Computed values

orthorhombic Ba<sub>2</sub>In<sub>2</sub>O<sub>5</sub> (under uniaxial strain of +2% in the [100] direction) was studied in PET-OMat-S (machine-learned potential), where its volume per atom equals 17.8 Å^3/atom. Measurements on unstrained Ba2In2O5 (Ima2) find a volume of 16.97 Å³/atom (diffraction).
W<sub>2</sub>S<sub>3</sub>Se [P3m1, No. 156] was studied in LDA, where its calculated E<sub>g</sub>^dir equals 1.450 eV.
HfGeTi<sub>2</sub>O<sub>8</sub> [Pmm2, No. 25] ([010], [001] shear strain component = +1.5%) was studied in PET-OMAD-S+D3(BJ) (machine-learned potential) (remark: doubtful: it relaxed to a cell whose proportions differ from the given one's by over 8%), where its energy relative to the unstrained structure equals -11.76 meV per atom and its σ<sub>shear</sub> equals 2.807 GPa.
zinc-blende CdTe ([110], [001] shear strain component = +1.5%) was studied in LDA (remark: without LO-TO splitting), where its ω<sub>max</sub>(Γ) equals 152 cm^-1. In the lab, unstrained CdTe (F-43m) shows a highest zone-centre phonon of 141 cm⁻¹ (Raman scattering).
Within GGA-PBE, HfVO<sub>4</sub> [P-42<sub>1</sub>m, No. 113] is found to have a density of electronic states g(E) within roughly 0.4 eV on either side of the Fermi level of 0.358 states/eV per atom, a spin polarization around the Fermi energy of 97.70 % and a largest on-site spin moment of 1.016 μB.
Within GGA-PBE, NaBiO<sub>2</sub> [C2/c, No. 15] (under uniaxial strain of +0.75% in the [001] direction) is found to have a volume per atom of 16.1 Å^3/atom. When unstrained NaBiO2 (C2/c) is measured, the volume is 15.60 Å³/atom (diffraction).
Within PBE0@PBE, tetragonal GeS<sub>2</sub> [I-42d, No. 122] (-0.5% equibiaxial strain in (110)) is found to have a calculated E<sub>g</sub>^dir of 4.394 eV.
HfZrN [Cmmm, No. 65] ((100) in-plane biaxial strain of -2.4%, no out-of-plane cell relaxation) was studied in MACE-MPA-0 (machine-learned potential), where its energy relative to the unstrained structure equals 27.71 meV per atom and its direction-averaged in-plane stress σ<sub>ip</sub> (positive for tension) equals -12.46 GPa.
Within vdW-DF-cx, Mo<sub>2</sub>PSe<sub>2</sub> [R-3m, No. 166] is found to have a density of electronic states g(E) within roughly 0.2 eV on either side of the Fermi level of 0.824 states/eV per atom.
TiS2 [Pa-3] was studied in r2SCAN+rVV10, where its density of electronic states g(E) within roughly 0.4 eV on either side of the Fermi level equals 0.410 states/eV per atom.
Fe2AuGe2 [Pmma] was studied in GGA-PBE, where its cell parameter a equals 5.308 Å, its unit-cell edge length b equals 4.096 Å and its c equals 6.938 Å.
An isolated sheet of In<sub>3</sub>GaS<sub>4</sub> (-1% in-plane biaxial strain) was studied in GGA-PBE (remark: doubtful), where its E<sub>vac</sub> − E<sub>CBM</sub> equals 4.32 eV.